Simulation summary

We ran vdW-DF2 on the (001) surface of Sc2AlN3 (space group Immm, no. 71) (4.6 Å film) and found that its γ_surf is 3.0 J m-2.
We ran r2SCAN on a neutral vacant Ga site (VGa) (next to 4 As) in Ga2AlAs2Sb (space group Imm2, no. 44) (30-atom cell) and found that its average displacement of first-nearest-neighbor atoms away from the defect site is -0.128 Å and its largest atomic shift in the host crystal is 0.143 Å.
We ran HSE06 on the (11-20) surface of Al2NP (space group P3m1, no. 156) (7.0 Å film) and found that its valence band maximum below the vacuum level is 5.8 eV.
When the (010) surface of Zr4CN3 (space group C2/m, no. 12) (4.8 Å film) is calculated with PBE (remark: doubtful: it includes the strain energy of another functional's geometry), the γ_surf is 2.7 J m-2.
When the (001) surface of B1 MgO (12.7 Å film) is calculated with PBE, the average nearest-neighbor distance is 2.117 Å, the vertical distance between the film's topmost and bottommost nuclei is 10.68 Å and the closest atom–atom distance is 2.105 Å.
When a substitutional Zr impurity at the Ti site (ZrTi) in TiTaRu2 (space group P4/mmm, no. 123) (1 in 8) is calculated with revTPSS (remark: doubtful: it includes the strain energy of another functional's geometry), the energy of substitution is 0.5 eV.
When a two-dimensional structure of H2MgO2 is calculated with SevenNet-l3i5 (machine-learned potential), the average in-plane Young's modulus Y2D is 67.75 N/m.
When a substitutional In impurity at the Al site (InAl) (next to 3 As and 1 Sb) in GaAl4As3Sb2 (space group Cm, no. 8) (1 in 12) is calculated with MACE-MPA-0+D3(BJ) (machine-learned potential), the energy of substitution is 0.4 eV.
We ran PBE on AlTaO4 (space group C2/m, no. 12) and found that its average volume per atom is 12 Å³ per atom. Experiment gives AlTaO4 (C2/m) a volume of 11.73 Å³/atom (diffraction).
We ran PBE+D3(BJ) on a substitutional Si impurity at the In site (SiIn) (next to 1 In and 3 Se) in In3GaTe2Se2 (space group P3m1, no. 156) (1 in 12) and found that its a-axis length is 4.125 Å, its unit-cell edge length c is 16.56 Å, its ⟨d⟩ from the doped site to its 4 NNs is 2.437 Å and its relative change in volume per atom is -1.001 %.
When the (10-10) surface of hexagonal GaN (5.5 Å film) is calculated with PBEsol+D3(BJ), the valence band maximum below the vacuum level is 5.8 eV. When GaN (P63mc) is measured, the ionisation energy is 7.5 eV (p-type; sum of electron affinity and band gap).
We ran PBEsol on the (001) surface of ZrSnO4 (space group I4_1/amd, no. 141) (3.4 Å film) and found that its valence band maximum below the vacuum level is 6.4 eV.
When a two-dimensional structure of ordered In0.5Ga0.5Se (space group P6_3mc, no. 186) (4 layers) is calculated with HSE06@PBE, the computed smallest direct gap is 1.286 eV.
When Al2BAs3 (space group P3m1) is calculated with HSE06, the computed smallest direct gap is 1.025 eV.
When a two-dimensional structure of BiSb3Se2Te4 is calculated with HSE06, the valence band maximum below the vacuum level is 5.4 eV.
When a substitutional B impurity at the C site (BC) (site 1 of 5) in Ti2Si3C5 (space group Cm, no. 8) (1 in 15) is calculated with PBEsol, the energy of substitution is 1.7 eV.
When GdTl3 (space group Pm-3m, no. 221) is calculated with PBE, the average volume per atom is 28 Å³ per atom. As measured, it has a volume of 25.79 Å³/atom (diffraction).
We ran PBEsol on the (11-20) surface of ordered Sc0.5Al0.5N (space group P3m1, no. 156) (8.3 Å film) and found that its valence band maximum below the vacuum level is 4.3 eV.
We ran optB86b-vdW on a substitutional As impurity at the Ge site (AsGe) in A15 Nb3Ge (1 in 8) (remark: doubtful: it includes the strain energy of another functional's geometry) and found that its energy of substitution is -0.3 eV.
We ran PET-OMAD-S+D3(BJ) (machine-learned potential) on 2H-WSSe (space group P63mc) and found that its average volume per atom is 18 Å³ per atom.
We ran PBE on the (11-20) surface of ordered Zr0.5Ti0.5N (space group P-6m2, no. 187) (4.6 Å film) (remark: doubtful: it includes the strain energy of another functional's geometry) and found that its γ_surf is 2.5 J m-2.
When a neutral P antisite on the Mn site (PMn) in a sheet of MnPS3 (30-atom cell) is calculated with PBE (remark: not the ground state), the WF is 4.7 eV.
We ran revTPSS on monoclinic BaBiO3 (space group C2/m) and found that its electronic density of states near the Fermi level (within about 0.4 eV) is 0.049 states/eV per atom.
We ran PBE on a sheet of Hf3SSe5 (space group Cm) (2 layers) and found that its computed E_gap is 0.8 eV.
We ran PBE on a neutral I self-interstitial (I_i) in TlI (space group I4/mmm, no. 139) (under +1% of biaxial strain in the (001) plane, 32-atom cell) (remark: doubtful) and found that its total spin moment ms of the cell is 0.497 μB and its max. atomic spin moment ms is 0.123 μB.
When GaAlNAs (space group R3m, no. 160) is calculated with PBE, the electronic density of states near the Fermi level (within about 0.2 eV) is 0.148 states/eV per atom and the mean carrier speed at the Fermi energy is 4.146 10⁵ m/s.
We ran MACE-MPA-0 (machine-learned potential) on the (110) surface of R-Nb2O5 (3.7 Å film) and found that its γ_surf is 0.6 J m-2.
We ran SevenNet-l3i5 (machine-learned potential) on TaNbAsP (space group Imm2) and found that its bulk elastic modulus is 189 GPa.
We ran PBE on the (110) surface of Fe2CoNi (space group P4/mmm) (6.2 Å film) and found that its average nearest-neighbor distance is 2.419 Å, its vertical distance between the film's topmost and bottommost nuclei is 4.205 Å and its closest atom–atom distance is 2.363 Å.
We ran r2SCAN on the (110) surface of TiNbRu2 (space group Fm-3m, no. 225) (6.6 Å film) (remark: doubtful) and found that its electronic density of states near the Fermi level (within about 0.2 eV) is 0.704 states/eV per atom.
When the (001) surface of Ta2VSi6 (space group C222, no. 21) (19.6 Å film) is calculated with vdW-DF (remark: doubtful: it includes the strain energy of another functional's geometry), the γ_surf is 2.2 J m-2.
We ran HSE06 on a two-dimensional structure of BiSbSeTe2 (space group R3m, no. 160) (1 layer) (remark: doubtful) and found that its electron affinity is 4.0 eV.